Calculated properties

| Compound | Symmetry | Case | experiment | Theory | Result |
|---|---|---|---|---|---|
| LuF3 | Pm-3m, no. 221 | uniaxial [001] strain of -1.2% | - | r2SCAN+D4 | energy difference ΔE with respect to the unstrained lattice 2.628 meV atom⁻¹; σ_uniaxial (tensile > 0) -3.142 GPa |
| CAsF5N2OS2 | P2_1/c, no. 14 | - | volume 14.87 Å³/atom (diffraction) | rVV10 | volume per atom 14 Å^3/atom |